{"compound": "Fe6Ge6Zr", "space_group": "P6/mmm, hexagonal", "system": "+2.4% biaxial strain in the (11-20) plane", "method": "r2SCAN", "magnetic moment [μB per atom]": 1.15}
{"compound": "AlCMn3", "space_group": "Pm-3m, cubic", "method": "PW91", "magnetic moment [μB per atom]": 0.77, "experiment": "saturation moment per atom = 0.726 μB (powder, 77 K, Faraday balance)"}
{"compound": "PtTe4V", "space_group": "P2/m, monoclinic", "system": "at 2 GPa", "method": "r2SCAN+rVV10", "magnetic moment [μB per atom]": 0.30}
{"compound": "O8TaV3", "space_group": "Cmmm, orthorhombic", "system": "-0.8% biaxial strain in the (100) plane", "method": "PBE", "magnetic moment [μB per atom]": 0.33}
{"compound": "H6LaNd", "space_group": "R-3m, rhombohedral", "method": "LDA", "magnetic moment [μB per atom]": 0.39}
{"compound": "rutile F2Ni", "method": "HSEsol", "magnetic moment [μB per atom]": 0.00}
{"compound": "gamma′-AlNi3", "system": "at 8 GPa", "method": "PBEsol", "magnetic moment [μB per atom]": 0.16, "experiment": "AlNi3 (Pm-3m) at ambient pressure: saturation moment per atom = 0.0563 μB (magnetization measurement)"}
{"compound": "CrGe3O9Sr", "space_group": "Cc, monoclinic", "method": "r2SCAN", "magnetic moment [μB per atom]": 0.14}
{"compound": "Co2Mn2N", "space_group": "Cmmm, orthorhombic", "method": "LDA", "magnetic moment [μB per atom]": 1.30}
{"compound": "O3-type NaCrS2", "space_group": "R-3m", "system": "-1% biaxial strain in the (0001) plane", "method": "B3LYP", "magnetic moment [μB per atom]": 0.75}
{"compound": "Hf3O8V", "space_group": "Pmm2, orthorhombic", "method": "SCAN", "magnetic moment [μB per atom]": 0.08}
{"compound": "CrN2Zr", "space_group": "P4/mmm, tetragonal", "system": "+0.75% biaxial strain in the (001) plane", "method": "LDA", "magnetic moment [μB per atom]": 0.72}
{"compound": "ErSb", "space_group": "Fm-3m, cubic", "system": "on the lattice of ErAs", "method": "PBEsol", "remark": "doubtful: the run may have ended in a false, metastable or unconverged electronic or spin state", "magnetic moment [μB per atom]": 1.32}
{"compound": "NbO8Ru2V", "space_group": "Pm, monoclinic", "system": "on the lattice of VTa2NbO8", "method": "r2SCAN", "magnetic moment [μB per atom]": 0.23}
{"compound": "BaMn4O8Sr", "space_group": "Immm, orthorhombic", "method": "r2SCAN", "magnetic moment [μB per atom]": 0.00}
{"compound": "Fe2NiRu", "space_group": "P2/m, monoclinic", "system": "on the lattice of Fe2CoNi", "method": "PBEsol", "remark": "doubtful", "magnetic moment [μB per atom]": 0.82}